DFT results

Crystal; Space group; Case; observed; Functional; Remark; Result
trigonal SrSnV2O8; P-3m1; -3% (11-20) biaxial strain; -; hybrid DFT (HSE06); -; calculated energy gap 4.85 eV
rhombohedral KScSe2; R3m; -; -; HSE06+BSE; -; "E_B of the lowest-lying direct exciton 0.439 eV; first bright exciton energy E_X 2.575 eV"
trigonal GaAlAs2; P3m1; (0001) biaxial strain, ε_∥ = +1.5%, ε_⊥ = 0; -; r²SCAN0; -; calculated energy gap 2.24 eV
tetragonal ZrRh2Li; P4/mmm; shear strain of +3.6% between the [110] and [001] directions; -; DFT (PBEsol); without LO-TO splitting; maximum zone-center phonon frequency (no LO-TO splitting) 459 cm^-1
tetragonal Mg2YPd3; P4/mmm; -; -; DFT (PBEsol); -; atomic volume 17.4 A^3/atom
orthorhombic MoPt2; Immm; under uniaxial strain of -0.5% in the [100] direction; -; MEAM (force field); -; lowest Γ-point phonon frequency excluding acoustic modes (imaginary reported as negative) 84.73 cm^-1
monoclinic BeMn3S4; Cm; -; -; HSEsol; -; magnetic moment per atom 0.00 μB/atom
Se; C2/m; -; Se (P3221): smallest direct gap = 1.95 eV (at an unstated temperature); LC-ωPBE; -; calculated direct band gap 5.420 eV
Zr2Zn; I4/mmm; -; -; TPSS; -; atomic volume 20.1 A^3/atom
wurtzite-kesterite Ag2ZnSnS4; -; (001) biaxial strain, ε_∥ = +1.5%, ε_⊥ = 0; -; DFT (PBEsol); -; "strain energy 4.423 meV atom⁻¹; average in-plane stress (tensile positive) 2.054 GPa"
rhombohedral SmTlSe2; R-3m; -; -; DFT (r2SCAN); -; magnetic moment per atom 1.27 μB/atom
monoclinic Pb4Se2STe; Cm; -; -; r²SCAN+rVV10+SOC; -; ΔE_mix vs. C2/m Pb4S3Te and C2/m Pb4Se3Te 0.298 meV atom⁻¹
tetragonal HfZn; P4/mmm; keeping the TiZn lattice; -; DFT (r2SCAN); -; electron-phonon resistivity at 300 K 13.9 μΩ-cm
trigonal SrCaAg2P2; P-3m1; -; -; TASK; doubtful; average electron effective mass 0.40 m₀
hexagonal LiSrAs; P63/mmc; -; -; PET-OMat-S (machine-learned potential); without LO-TO splitting; maximum zone-center phonon frequency (no LO-TO splitting) 376 cm^-1
PbFeO3; Pm-3m; -; -; MACE-MPA-0 (machine-learned potential); without LO-TO splitting; maximum zone-center phonon frequency (no LO-TO splitting) 468 cm^-1